Formula, Space group, Case, measured, Theory, Result
potassium tetrafluoroargentate(III) (KAgF4), I4/mcm, -, "density = 3.81 g/cm³ (KBrF4 type, powder, X-ray density)", DFT-HSE06, calculated direct gap E_g^dir 4.17 eV; calculated density 3.55 g/cm^3
InTlTeSe, Cm, -, -, DD-r2SCANH with spin-orbit coupling, offset of the lowest direct gap above the band gap computed with DD-r²SCANH 0.15 eV
chromium arsenate (CrAsO4), I41md, compare: structure, -, RPBE against the same structure, RPBE energy above the lower-energy polymorph in the attempt's report 39 meV per atom
CrMn2Se3, P63/mcm, -, -, DFT-HSE06, calculated band gap E_g 0.48 eV
MnScO3, R3, -, "MnScO3 (hexagonal, LuMnO3 type, P63cm): density = 4.48 g/cm³ (X-ray)", DFT-r2SCAN, calculated density 4.54 g/cm^3; cohesive energy per atom 6.07 eV per atom
Nb2O3I4, C2, -, -, r2SCAN+rVV10, calculated direct gap E_g^dir 0.79 eV
Na2PtH6, Fm-3m, -, -, DFT-r2SCAN, bulk modulus B_0 26 GPa
WCrCl6, R-3, -, -, r2SCAN+U, total magnetic moment per atom 0.75 μB/atom
ordered In0.5Al0.5N, I-42d, -, -, DFT-r2SCAN, calculated density 5.54 g/cm^3; E_hull (compound itself excluded from the hull) 35 meV per atom; cohesive energy per atom 4.72 eV per atom
GaY, I41/amd, -, GaY (Cmcm): volume = 23.79 Å³/atom (diffraction), DFT-r2SCAN, mean atomic volume 23.8 A^3/atom
Ni6BP2, P-62m, compare: mixture, -, BEEF-vdW against the same mixture, BEEF-vdW decomposition energy ΔE_d (compound minus competing-phase mixture) -37 meV per atom
Sn6Mn6Zr, P6/mmm, -, "ordered moment = 2.11 μB (for Mn, at 2 K, by neutron diffraction)", DFT-PBE, maximum on-site magnetic moment 2.36 Bohr magnetons; saturation magnetisation μ_0M_s 0.00 T; absolute value of the spin polarization at E_F 0.0 %; energy gain of the FM state over the most stable alternative spin configuration -9 meV per magnetic atom